Simulation summary

Within BEEF-vdW, Al1 B1 Ga3 Sb5 in R3m is found to have a D(E) averaged from about 0.2 eV below to about 0.2 eV above EF of 0.042 states/eV per atom. ordered GaTe₀.₅Se₀.₅ in P3m1 was studied in GW (G0W0 from HSE06), where its calculated Eg equals 1.66 eV. Measurements on GaTe0.5Se0.5 (alloy, monoclinic, C2/m) find a band gap of 1.8 eV (nanostructure, photoluminescence). Sn3CuPd2 in R-3c was studied in GGA-PBEsol (remark: without LO-TO splitting), where its highest Γ-point phonon frequency equals 229 cm⁻¹. Within WC, the magnesium indium tin antimonide MgInSnSb in P4mm (uniaxial [001] strain of +0.75%) (remark: doubtful) is found to have a D(E) averaged from about 0.2 eV below to about 0.2 eV above EF of 0.407 states/eV per atom and a ⟨vF⟩ of 9.328 10⁵ m/s.